r2SCAN+D4 gives BaEr2ZnO5 (space group #62) (remark: 4f levels left out) a calculated least direct gap of 3.66 eV.

r2SCAN+D4 gives Sm-211 (BaSm2CuO5) (remark: 4f levels left out) a calculated least direct gap of 1.65 eV.

CAM-B3LYP predicts that AsSeI (space group P21/c) (on the r2SCAN+rVV10 structure) has a calculated least direct gap of 4.73 eV.

r2SCANh gives indium(III) telluride (space group #44) (on the r2SCAN+rVV10 structure) a calculated least direct gap of 1.10 eV. In the lab, In2Te3 (F-43m) shows a smallest direct gap of 1.14 eV (298 K).

HSEsol predicts that rubidium metaborate (space group #167) has a calculated least direct gap of 5.66 eV.

PBE0 predicts that alpha-tin selenide (on the r2SCAN+rVV10 structure) has a calculated least direct gap of 1.86 eV. In the lab, it shows a smallest direct gap of 1.07 eV (orthorhombic (GeS-type, Pnma), single crystal, 20 K, photoreflectance).

B3LYP predicts that gamma-CuBr (space group F-43m) (on the r2SCAN structure) has a calculated least direct gap of 2.47 eV. Experimentally, it has a band gap of 2.91 eV (γ, 298 K, direct).

HSE06 hybrid DFT gives Ir2S3 (space group Pbcn) a calculated least direct gap of 1.87 eV.

r2SCAN0 predicts that zinc silicate (space group #148) has a calculated least direct gap of 5.98 eV. Measurements on Zn2SiO4 (R-3) find a band gap of 5.4 eV (willemite).

HSEsol gives chalcopyrite copper gallium diselenide a calculated least direct gap of 1.39 eV. Experimentally, it has a band gap of 1.68 eV (chalcopyrite).

r2SCAN0 predicts that Li(H2SeO3)(HSeO3) (space group Pc) has a calculated least direct gap of 7.14 eV. In the lab, it shows an optical gap of 4.9 eV (single crystal, 293 K, optical absorption edge).

PBE0 predicts that TlSe-type thallium indium diselenide has a calculated least direct gap of 1.85 eV. In experiments on it, the smallest direct gap is 1.36 eV (TlSe type, single crystal, forbidden direct transition, extrapolated to zero pressure, optical absorption).

r2SCAN0 gives Zn2MoO4(SeO3) (space group #4) a calculated least direct gap of 6.49 eV.

mBJ predicts that Ag5IO6 (space group R-3c) (on the r2SCAN structure) has a calculated least direct gap of 1.16 eV. Measurements on Ag5IO6 (R-3c) find a band gap of 1.4 eV (optical).

PBE0 gives anatase titanium dioxide (space group #141) a calculated least direct gap of 4.77 eV. Experiment gives it a smallest direct gap of 3.5 eV (anatase).

HISS gives KAsSe2 (space group #9) (on the r2SCAN+rVV10 structure) a calculated least direct gap of 2.65 eV.

G0W0@r2SCAN, plus r2SCAN's shift by spin-orbit coupling gives CsCdInTe3 (space group #15) (on the r2SCAN+rVV10 structure) a calculated least direct gap of 2.34 eV. Experiment gives it a band gap of 1.78 eV (direct).

B3LYP predicts that BaNd2ZnO5 (space group #140) (remark: 4f levels left out) has a calculated least direct gap of 5.15 eV.

HSE06 with spin-orbit coupling gives Pd3P2S8 (space group P-3m1) (on the r2SCAN+rVV10 structure) a calculated least direct gap of 2.78 eV.

HSEsol predicts that rock-salt BaO (space group Fm-3m) has a calculated least direct gap of 3.08 eV. In the lab, it shows a smallest direct gap of 3.98 eV (NaCl type, single crystal, 2 K, direct gap at X point).

G0W0@r2SCAN, plus r2SCAN's shift by spin-orbit coupling predicts that rhombohedral bismuth triiodide (space group #148) (on the r2SCAN+rVV10 structure) has a calculated least direct gap of 2.41 eV. Experimentally, it has a smallest direct gap of 1.96 eV (single crystal, spectroscopic ellipsometry).

CAM-B3LYP gives CeRu4P12 (space group #204) (on the r2SCAN structure) a calculated least direct gap of 2.14 eV. Experiment gives CeRu4P12 (Im-3) a band gap of 0.08 eV (filled skutterudite, NMR).

MS2 gives rock-salt lead selenide (space group #225) a calculated least direct gap of 0.36 eV. Experiment gives it a smallest direct gap of 0.29 eV (rocksalt, 300 K, direct).

HISS gives NaYTe4O10 (space group #133) (on the r2SCAN structure) a calculated least direct gap of 5.18 eV.

r2SCANh predicts that osmium sesquisilicide (space group #60) has a calculated least direct gap of 1.43 eV. In experiments on Os2Si3 (Pbcn), the band gap is 2.3 eV (direct, approximate).

G0W0@r2SCAN gives calcium ferrite-type strontium indate (on the r2SCAN structure) a calculated least direct gap of 3.91 eV. Measurements on SrIn2O4 (Pnma) find a band gap of 3.67 eV (orthorhombic, powder, diffuse reflectance).

B3LYP predicts that InSb2Se4Br (space group C2/m) (on the r2SCAN+rVV10 structure) (remark: it relaxed far from the starting structure) has a calculated least direct gap of 2.08 eV. In the lab, InSb2Se4Br (C2/m) shows a band gap of 1.35 eV (UV-vis diffuse reflectance).

r2SCAN0 predicts that Ca2ZnSi2O7 (space group #113) has a calculated least direct gap of 7.42 eV.

HSE06 hybrid DFT gives trippkeite copper(II) metaarsenite a calculated least direct gap of 3.62 eV.

DFT-LDA gives benitoite-type BaTiSi3O9 a calculated least direct gap of 3.44 eV.

B3LYP predicts that anosovite-type tantalum(V) nitride has a calculated least direct gap of 2.83 eV.

an optimally tuned hybrid with spin-orbit coupling gives B2 thallium chloride (on the r2SCAN+rVV10 structure) a calculated least direct gap of 3.19 eV. Experimentally, it has a smallest direct gap of 3.42 eV.